Formula  Symmetry  System  Theory  Remark  Result  measured
triclinic GeHfSiO6  P1  -  PBEsol  -  unit cell dimension a 4.937 Å; unit cell dimension b 5.516 Å; cell length c 5.822 Å; crystal density 4.359 g/cc; average distance from each atom to its closest neighbor 1.698 Å  -
tetragonal LaFePtGe2  I-4m2  (001)-plane biaxial strain: +1.5%  PBE  -  electronic DOS in a window of about ±0.2 eV centered on the Fermi energy 0.830 states/eV per atom; electron spin polarization in an energy window around EF -37.69 %; maximum site-projected spin moment 2.229 μ_B; E_strained − E_unstrained 3.242 meV per atom; average of the two in-plane principal stresses (tension taken as positive) 2.064 GPa  -
cubic strontium stannate  Pm-3m  using the SrTiO3 cell parameters  rigid-ion Morse (force field)  without LO-TO splitting  ω_max(Γ) 883 cm⁻¹  -
γ-TiCu  P4/nmm  (100)-plane biaxial strain: +1%  PBEsol  -  atomic volume 14 Å³/atom  unstrained TiCu (P4/nmm): volume = 14.22 Å³/atom (diffraction)
monoclinic AgNiW2O8  C2/c  -  PBE+U  -  atomic volume 12 Å³/atom  -
matlockite-type bismuth oxybromide  -  uniaxial strain ε = +0.75% along [100]  HSE03  -  computed E_gap 2.8 eV  unstrained BiOBr (matlockite (PbFCl type), P4/nmm): band gap = 2.8 eV (approximate)
trigonal ordered AlSe0.75S0.25  P3m1  -  PBE+D3(BJ)  -  hole eff. mass (directional harmonic avg.) 0.462 m0; VRH shear modulus G 18.82 GPa; isotropic Young's modulus in the Voigt–Reuss–Hill (VRH) scheme 47.12 GPa; elastic tensor component C11 96.61 GPa; elastic tensor component C12 25.79 GPa  -
rhombohedral Ag2Ni3SbO8  R-3m  -  PBEsol  -  crystal density 6.732 g/cc; average distance from each atom to its closest neighbor 1.991 Å; unit cell dimension a 5.976 Å; cell length c 15.35 Å; ⟨d⟩ from the Ag site to its 4 NNs 2.166 Å  -
trigonal Mo3ReS5Se3  P3m1  (0001)-plane biaxial strain: +1.6%  LAK  -  magnetic moment 0.1 Bohr magnetons per atom  -
tetragonal CsKCdSe2  P-4m2  -  vdW-DF-C09  -  frequency of the lowest Γ-point optical mode (negative values denote imaginary frequencies) 53.36 cm⁻¹  -
tetragonal Fe4CoNi3  P4mm  (100)-plane biaxial strain: +2.4%  MEAM (force field)  -  atomic volume 12 Å³/atom  -
rhombohedral TaMnB4  R3m  -  r2SCAN  -  magnetic moment 0.3 Bohr magnetons per atom  -